Simulation summary

Ti3Te in Pm-3m | HSE12s | calculated bandgap energy 0.0 eV
AlBPSb in P3m1, (0001) biaxial strain, ε = +2% | r2SCAN meta-GGA | E_strained − E_unstrained 10.68 meV per atom | mean in-plane stress (negative in compression) 4.246 GPa
ordered MgGe0.5Si0.5N2 in I-4 | DFT (PBEsol) (remark: doubtful) | harmonic average of the effective mass of holes over crystal directions 1.381 m₀
CaAu2Se2 in P-3m1 | OFR2 | volume 24 Å3/atom
HfTaWMo in Pm | PBEsol+DMFT | maximum PM-phase persistent d-shell moment 0.048 μ_B | largest instantaneous d-shell magnetic moment 1.745 μ_B | effective mass enhancement 1.025
MgHfIrAl in F-43m | HSE03 | volume 16 Å3/atom
TiMoSb in I4mm | MACE-MPA-0 (machine-learned potential) | volume 17 Å3/atom
In3Ga3AlP7 in R3m | DFT (PBEsol) | electron band mass 0.10 m₀
Mg2ZnO3 in Cc, -2.4% biaxial strain in the (001) plane | rigid-ion Morse (force field) | E_strained − E_unstrained 10.09 meV per atom | mean in-plane stress (negative in compression) -5.749 GPa
Ag3SnF7 in Cm | PBEsol+D3 | volume 14 Å3/atom
MgCu3In2 in P-3m1 | DFT (PBEsol) | lowest zone-centre optic mode frequency (negative when imaginary) 56.54 cm-1
ZnZrNi2 in P4/mmm | DFT-LDA | E_form -0.3 eV per atom
Ca3LaFe4C4 in I4mm, (100) biaxial strain, ε = -1.5% | r2SCAN+SOC | electronic density of states near the Fermi level (within about 0.4 eV) 0.730 states/eV per atom | E_strained − E_unstrained 4.318 meV per atom | mean in-plane stress (negative in compression) -2.866 GPa
Ru2GeSn in P4/mmm | DFT-LDA | volume 15 Å3/atom
ZrNbP2 in R3m | r2SCAN meta-GGA | bulk resistivity at room temperature 44 μΩ cm
ordered Mg0.6Zn0.4Se in R-3m | DFT (PBEsol) | second-order elastic constant C13 41.00 GPa | second-order elastic constant C33 130.2 GPa | second-order elastic constant C44 36.78 GPa | Poisson's ratio (Voigt–Reuss–Hill average) 0.272 | longitudinal sound velocity vl (polycrystalline) 4.883 km/s | transverse wave speed cT in a polycrystalline solid 2.731 km/s
CdHgZnSe3 in Cm | HSE06 hybrid DFT | calculated Eg (direct) 1.081 eV
Zn2SSe in I-42d, -0.5% biaxial strain in the (110) plane | MACE-MPA-0 (machine-learned potential) | volume 22 Å3/atom
SnPbS2 in Pm | HSE06 hybrid DFT (remark: doubtful: the cells may differ in a second way, such as a distortion that only some of them made, so their differences needn't come from the stated change) | calculated Eg (direct) 1.541 eV
Sc2AuIn in P4/mmm, at 1 GPa | HISS | electronic density of states near the Fermi level (within about 0.2 eV) 0.355 states/eV per atom
hcp Ir in P63/mmc, +3.6% biaxial strain in the (11-20) plane, other dimensions held | DFT (PBEsol) | lowest zone-centre optic mode frequency (negative when imaginary) 104.0 cm-1
ordered Mg0.4Zn0.6Se0.8Te0.2 in R3m | SevenNet-0 (machine-learned potential) (remark: without LO-TO splitting) | highest phonon wavenumber at q = 0 (without LO–TO splitting) 304 cm-1
HfZrNbN3 in P-6m2 | DFT (PBEsol) | lowest zone-centre optic mode frequency (negative when imaginary) 68.99 cm-1 | basal-plane ρe-ph at 300 K 69.23 μΩ cm | c-axis resistivity due to electron-phonon scattering at 300 K 22.15 μΩ cm | λe-ph 0.530 | conduction-electron mean free path at 300 K 3.765 nm
NbNi2 in I4/mmm | PBEsol+DMFT | maximum PM-phase persistent d-shell moment 0.097 μ_B | largest instantaneous d-shell magnetic moment 1.746 μ_B | effective mass enhancement 1.244
CuAsS in P-3m1 | PBEsol+D3(BJ) | volume 18 Å3/atom [lab value: CuAsS (Pnma): volume 19.35 Å³/atom (298 K, diffraction)]
ordered PtTe0.75S0.25Se in Cm | HSE06+D3(BJ) | calculated bandgap energy 0.0 eV
ordered Mg0.5Cd0.5CN2 in R-3m, SL with (m, n) = (1, 1) | r2SCAN meta-GGA | harmonic average of the effective mass of holes over crystal directions 1.205 m₀
MoSnPt2Se8 in P2/m | r2SCAN+rVV10 | electronic density of states near the Fermi level (within about 0.4 eV) 0.336 states/eV per atom
K2BaCdBiSb in I212121 | HSE06 hybrid DFT (remark: doubtful) | harmonic average of the effective mass of holes over crystal directions 1.562 m₀
Sc3Sn in P63/mmc | HSEsol | electronic density of states near the Fermi level (within about 0.2 eV) 1.180 states/eV per atom
pyrite-type RuS2, at 6 GPa | DFT (PBEsol) | Voigt–Reuss–Hill shear modulus 139.6 GPa | Hill Young's modulus EH 347.3 GPa | second-order elastic constant C11 494.0 GPa | second-order elastic constant C12 91.90 GPa | second-order elastic constant C44 109.0 GPa
delafossite ScCuO2 in R-3m, (11-20) biaxial strain, ε = +1% | rigid-ion Morse (force field) (remark: without LO-TO splitting) | highest phonon wavenumber at q = 0 (without LO–TO splitting) 786 cm-1